DFT results

crystal, space group, case, theory, remark, result, measured
Cd3Hg2S4Te, Imm2, -, PET-MAD-S 1.6 (machine-learned potential), -, lowest zone-center optical phonon frequency (negative if imaginary) 21.98 cm^-1, -
gold gallium boride Au3Ga2B, Pmm2, -, PET-OMat-S (machine-learned potential), without LO-TO splitting, highest phonon wavenumber at q = 0 (without LO–TO splitting) 384 cm^-1, -
mercury gallium selenide HgGa2Se2, R-3m, -, r2SCAN meta-GGA, -, atomic volume 27.6 A^3/atom, -
calcium iridium cadmium carbide Ca2IrCdC, P4/mmm, cell parameters taken from Ca2IrAgC, vdW-DF-cx, -, theoretical band gap Eg 0.00 eV, -
BaLaZn2Sn2, P-3m1, -, DFT (PBEsol), -, E_form -0.61 eV atom⁻¹, -
cubic tantalum monocarbide, -, "(110) biaxial strain, ε = +0.8%", DFT (PBEsol), -, density of states within about 0.2 eV of the Fermi energy 0.314 states/eV per atom; average band velocity magnitude at EF 9.470 10⁵ m/s; direction-averaged Drude plasma frequency 8.215 eV; ρ0λ averaged over transport directions 7.041 10⁻¹⁶ Ω m²; E_strain 2.858 meV atom⁻¹; mean in-plane normal stress in the tension-positive convention 5.266 GPa, unstrained TaC (Fm-3m): plasma energy = 7.9 eV (fit to optical phase data)
K2Sr2AsP, P-4m2, cell parameters taken from K2Ba2AsP, r2SCAN+D3(BJ), -, theoretical band gap Eg 1.36 eV, -
CdSbP, I212121, -, SevenNet-l3i5 (machine-learned potential), -, lowest zone-center optical phonon frequency (negative if imaginary) 42.65 cm^-1, -
Hf-Ir-Cu compound HfIr2Cu, I4/mmm, cell parameters taken from TaIr2Cu, HSE06 hybrid DFT, -, density of states within about 0.2 eV of the Fermi energy 0.499 states/eV per atom; average band velocity magnitude at EF 5.243 10⁵ m/s, -
barium lutetium oxide Ba3Lu4O9, R3, uniaxial strain ε = +1.5% along [1-100], r2SCAN meta-GGA, -, E_strain 1.872 meV atom⁻¹; σ_uniaxial (tensile > 0) 2.480 GPa, -
aluminum scandium indium nitride AlScIn2N4, Cmmm, -, DFT-LDA, -, theoretical band gap Eg 1.21 eV, -
lithium magnesium hydride LiMgH3, R3c, [11-20]–[1-100] shear strain: +1.5%, mBEEF, -, E_strain 0.278 meV atom⁻¹; stress in shear 0.585 GPa, -
Ca3Y2ScPt6, C2, -, DFT (PBEsol), -, E_form -0.98 eV atom⁻¹, -
Ba2CaMgZn2Se6, C2/m, -, DFT (PBEsol), -, effective mass of electrons 0.40 m₀, -
InSnI2Br, Cm, -, r2SCAN+SOC, -, ΔE_mix vs. C2/m InSnI3 and C2/m InSnBr3 5.217 meV atom⁻¹, -
ordered PbS0.25Se0.75, Pmmm, -, SCAN+rVV10, doubtful: it includes the strain energy of another functional's geometry, E_form -0.57 eV atom⁻¹, -